At the revM11 level, tetragonal In1 O4 P1 in I4₁/amd, no. 141 shows a calculated electronic band gap of 11.21 eV. When In1 O4 P1 (orthorhombic, Cmcm) is measured, the band gap is 4.5 eV.
According to r²SCAN, cubic BaFeO₃ in Pm3̄m, no. 221 (at 3 GPa) has a cell parameter a of 3.916 Å, a ρ_calc of 6.670 g/cm3, an average nearest-neighbor distance of 2.120 Å, a shortest Ba nearest-neighbour distance of 2.769 Å, a distance from barium to the furthest atom in its first coordination sphere of 2.769 Å and a volume strain ε_V of -1.786 %. Measurements on BaFeO3 (cubic perovskite, Pm-3m) at ambient pressure find a = 3.97 Å (powder). Measurements on BaFeO3 (perovskite type) at ambient pressure find a density of 6.303 g/cm³ (X-ray cell volume).
At the r²SCAN level, Cs2AuAs in Cmcm shows a calculated electronic band gap of 1.09 eV.
According to PBEsol, beta-TaNO in P2₁/c, no. 14 (+0.8% biaxial strain in the (010) plane) has a static ε_r of 26.4.
At the rVV10 level, trigonal Mo3 S3 Se2 Te1 in P3m1, no. 156 shows a Hill shear modulus of 31.16 GPa, a Hill-averaged Young's modulus of 77.95 GPa, an elastic tensor component C11 of 170.9 GPa, an elastic tensor component C12 of 43.30 GPa, an elastic tensor component C13 of 18.32 GPa and an elastic tensor component C33 of 51.98 GPa.
According to MACE-MPA-0 (machine-learned potential), hexagonal Au1 Ir1 O2 in P6₃/mmc, no. 194 (on the lattice of AuAlO2) (remark: without LO-TO splitting) has a maximum zone-center phonon frequency (no LO-TO splitting) of 649 cm⁻¹.
At the r2SCAN-L level, cubic Ir1 Mn3 in Pm3̄n, no. 223 (remark: not the ground state; doubtful) shows a volume per atom of 12.5 A^3/atom.
At the r²SCAN level, rhombohedral Al3 O7 P1 in R3m, no. 160 shows a cell parameter a of 7.700 Å, a length of lattice vector c of 6.509 Å, a ρ_calc of 3.337 g/cm3 and an average nearest-neighbor distance of 1.674 Å.
At the PBEsol+D3 level, rhombohedral Cl1 F1 Rb2 in R3̄m, no. 166 shows a volume per atom of 27.5 A^3/atom.
At the rVV10 level, trigonal B2 H2 O3 Sn1 in P31m, no. 157 shows a hole effective mass (harmonic mean over directions) of 0.556 m0, a Hill shear modulus of 41.69 GPa, a Hill-averaged Young's modulus of 99.68 GPa, an elastic tensor component C11 of 217.9 GPa and an elastic tensor component C12 of 47.48 GPa.
At the LAK level, rock-salt LaO in Fm-3m (-3% biaxial strain in the (001) plane) shows a calculated electronic band gap of 0.00 eV. Experiment gives unstrained LaO (NaCl type, Fm-3m) a band gap of 0 eV (metallic, no gap).
According to HSE06, monoclinic Se5 Te1 in C2, no. 5 (remark: doubtful: the result may owe much to the strain of another method's geometry) has a calculated electronic band gap of 0.85 eV.